wurtzite CdTe [P63mc] by CHGNet 0.3.0 (machine-learned potential) (remark: without LO-TO splitting) => highest Γ-point phonon frequency 105 1/cm [experiment: CdTe (F-43m): highest zone-centre phonon 141 cm⁻¹ (Raman scattering)]
Au3SF2 [Immm], +2.4% uniaxial strain along [100] by r²SCAN+D3(BJ) (remark: without LO-TO splitting) => highest Γ-point phonon frequency 353 1/cm
ZrTiMoN3 [P312] by PBEsol (remark: without LO-TO splitting) => highest Γ-point phonon frequency 588 1/cm
V4PtZn [P4/mmm] by r2SCAN (remark: without LO-TO splitting) => highest Γ-point phonon frequency 318 1/cm
Mg6Tl2N [Fm-3m] by HSE06 (remark: without LO-TO splitting) => highest Γ-point phonon frequency 431 1/cm
GaAl2As3 [I-4m2], at 2 GPa by PBEsol (remark: without LO-TO splitting) => highest Γ-point phonon frequency 393 1/cm
CaIrMnSi2 [I-4m2] by r2SCAN (remark: without LO-TO splitting) => highest Γ-point phonon frequency 392 1/cm
TiW2MoSi8 [Pmmm] by PET-OMat-S (machine-learned potential) (remark: without LO-TO splitting) => highest Γ-point phonon frequency 421 1/cm
KCaBr3 [Cmcm], -2.25% biaxial strain in the (001) plane, other dimensions held by PET-OMat-S (machine-learned potential) (remark: without LO-TO splitting) => highest Γ-point phonon frequency 211 1/cm
Sr2PdSe [R-3m] by r2SCAN (remark: without LO-TO splitting) => highest Γ-point phonon frequency 160 1/cm
HfNb4 [C2/m] by r2SCAN (remark: without LO-TO splitting) => highest Γ-point phonon frequency 174 1/cm
VS2IBr [P-1], on the lattice of NbS2IBr by r²SCAN+D3(BJ) (remark: without LO-TO splitting) => highest Γ-point phonon frequency 607 1/cm